| Formula | Symmetry | Method | Remark | top zone-centre optical mode [1/cm] | expt. |
|---|---|---|---|---|---|
| Ge6 Pt6 Ti1 | P6/mmm, no. 191 | PET-OMat-S (machine-learned potential) | without LO-TO splitting | 256 | - |
| AgPtAu6 | I4/mmm | EAM (force field) | without LO-TO splitting | 156 | - |
| LiY2OsO6 | P21/c | SevenNet-0 (machine-learned potential) | without LO-TO splitting | 666 | - |
| Ca5Au4Al | P4/mmm | SevenNet-0 (machine-learned potential) | without LO-TO splitting | 185 | - |
| Pt2Ni3Pb4 | P3m1 | MACE-MPA-0 (machine-learned potential) | without LO-TO splitting | 205 | - |
| KAc2OsSe6 | Fm-3m | SevenNet-0 (machine-learned potential) | without LO-TO splitting | 302 | - |
| Ga7 P5 Sb2 | R3m, no. 160 | GFN1-xTB (tight binding) | without LO-TO splitting | 337 | - |
| In2BP2As | I-4m2 | DFT (PBEsol) | without LO-TO splitting | 577 | - |
| Al1 Ga1 La2 O6 | R-3, no. 148 | DFT (PBEsol) | without LO-TO splitting | 729 | - |
| C1 O2 | P4_2/mnm, no. 136 | HSE06+D3 | without LO-TO splitting | 2431 | C1 O2 (alpha-C1 O2 (cubic), Pa-3): highest zone-centre phonon 2344 cm⁻¹ (film, 65 K, infrared transmission spectroscopy) |
| Au3 O4 P1 | I-42m, no. 121 | SevenNet-0 (machine-learned potential) | without LO-TO splitting | 877 | - |
| Fr1 Hg3 K2 Sb2 | R-3m, no. 166 | PET-MAD-S 1.6 (machine-learned potential) | without LO-TO splitting | 132 | - |